* Pt<sub>2</sub>Ni<sub>3</sub>Co [P3m1]: r²SCAN formation energy from the elements 0.04 eV/atom
* NiBaPF [P4/nmm]: DFT-LDA (remark: doubtful: it includes the strain energy of another functional's geometry) formation energy from the elements -2.03 eV/atom
* RbAgBr2 [R-3m]: BEEF-vdW formation energy from the elements -1.20 eV/atom
* TiRuGa [Imma]: r²SCAN formation energy from the elements -0.42 eV/atom
* IrRuSrO<sub>6</sub> [P312]: WC (remark: doubtful: it includes the strain energy of another functional's geometry) formation energy from the elements -1.42 eV/atom
* Cu2La2Sb2N [I4/mmm]: r²SCAN+D3(BJ) formation energy from the elements -0.63 eV/atom
* IrKS<sub>2</sub> [P-3m1]: r²SCAN+SOC formation energy from the elements -0.89 eV/atom
* Ga3AlNSbAs2 [Pm]: HSE formation energy from the elements -0.25 eV/atom
* Al<sub>2</sub>Ag<sub>3</sub>Au<sub>3</sub> [P-62m]: r²SCAN formation energy from the elements -0.23 eV/atom
* lanthanum zirconate (La<sub>2</sub>Zr<sub>2</sub>O<sub>7</sub>) [C2/m]: OFR2 (remark: doubtful: it includes the strain energy of another functional's geometry) formation energy from the elements -3.49 eV/atom; vs experiment: La2Zr2O7 (Fd-3m): formation enthalpy -4102 kJ/mol (powder, 298 K, high-temperature oxide melt drop solution calorimetry)
* In<sub>5</sub>GaP<sub>5</sub>Bi [Pmm2]: HSE (remark: doubtful: it includes the strain energy of another functional's geometry) formation energy from the elements -0.25 eV/atom
* AlAgZr<sub>2</sub> [Pmmm]: GGA-PBEsol formation energy from the elements -0.27 eV/atom